First-principles data

* body-centered cubic Ag: LAK Fermi-surface average of v_F 14.84 10⁵ m/s
* HfTa5C6 [P-3m1]: PET-OMAD-S (machine-learned potential) lowest zone-center optical phonon frequency (negative if imaginary) 71.42 cm⁻¹
* Cd2SnGeO6 [R3]: MACE-MPA-0 (machine-learned potential) Voigt–Reuss–Hill shear modulus 43.37 GPa, polycrystalline Young's modulus (Hill) 117.4 GPa, C11 252.7 GPa, C12 123.2 GPa, C13 75.48 GPa, C33 179.3 GPa
* Ni4SiGe3 [Pm], [100] axis strained uniaxially by +1.5%: GGA-PBE distance from Ge to its farthest first-shell neighbor 2.847 Å, average Poisson strain -0.541 %
* TaNb7N8 [Pmm2]: r2SCAN meta-GGA distance from Ta to its farthest first-shell neighbor 2.203 Å
* rock-salt InSe [Fm-3m]: PBE+D3 density of states within about 0.2 eV of the Fermi energy 0.497 states/eV per atom, Fermi-surface average of v_F 8.447 10⁵ m/s
* half-Heusler ZrCoBi, [110] axis strained uniaxially by -1.5%: GGA-PBEsol lowest zone-center optical phonon frequency (negative if imaginary) 177.4 cm⁻¹, relative permittivity ε_r (electronic contribution, averaged over directions) 20.04, long-wavelength refractive index n_∞ averaged over polarisation directions 4.476
* Mo3ReS8 [P-6m2], at 1.5 GPa: optB88-vdW density of states within about 0.4 eV of the Fermi energy 0.252 states/eV per atom
* Cr [Im-3m]: DFT-LDA (remark: doubtful) K_0 314 GPa; vs lab value: bulk modulus 160.2 GPa
* SnWS2Se2 [P2/m]: rev-vdW-DF2 mean atomic volume 22.5 A^3/atom
* Li2O [Fm-3m], at 6 GPa: GLLB-SC CBM effective mass 0.57 m_0
* ZrTi3O8 [Cm], +3% biaxial strain in the (010) plane, other dimensions held: rigid-ion Morse (force field) strain energy per atom 27.84 meV atom⁻¹, average in-plane normal stress (+ tensile, − compressive) 11.23 GPa
* CdPtH6 [R-3]: GGA-PBEsol D_calc 7.281 g/cm3, mean NN distance 1.690 Å, a 4.548 Å, unit-cell parameter c 11.98 Å, mean radius of the first coordination shell around the hydrogen site 1.641 Å
* CdAlTlTe4 [I-4], on the lattice of CdAlInTe4: r2SCAN meta-GGA mean NN distance 2.700 Å, Tl-site bond length averaged over the 4 nearest neighbours 2.890 Å
* NaLiTa2O6 [R3]: GGA-PBE mean atomic volume 11.7 A^3/atom
* Li3Ag [Fm-3m]: PET-OMat-S (machine-learned potential) K_0 25 GPa
* Pb2MoWO8 [I-4], [110] axis strained uniaxially by -2%: GGA-PBE strain energy per atom 1.611 meV atom⁻¹, σ_uniaxial (tensile > 0) -1.652 GPa
* Na2TaNbO6 [Pmm2], at 12 GPa: LAK theoretical E_g 2.69 eV
* SnGeN2 [Ima2], +0.5% (001) biaxial strain: GGA-PBEsol theoretical lowest direct bandgap 1.439 eV
* TiN: DFT-LDA mean atomic volume 9.1 A^3/atom; vs lab value: volume 9.51 Å³/atom (diffraction)
* Pb3Fe2Si4O14 [P321]: PBE+U E_form -2.40 eV/atom
* SnGe [I-4m2], -0.5% (110) biaxial strain: PET-OMAD-S (machine-learned potential) mean atomic volume 22.4 A^3/atom
* VSe2, two-dimensional (2D) nanosheet: GGA-PBEsol density of states within about 0.2 eV of the Fermi energy 0.563 states/eV per atom, near-E_F spin polarization -10.94 %, largest local magnetic moment (spin contribution) 0.549 μ_B
* TaNbC2 [R-3m], -0.5% biaxial strain in the (0001) plane: PET-OMat-S (machine-learned potential) strain energy per atom 0.907 meV atom⁻¹, average in-plane normal stress (+ tensile, − compressive) -2.584 GPa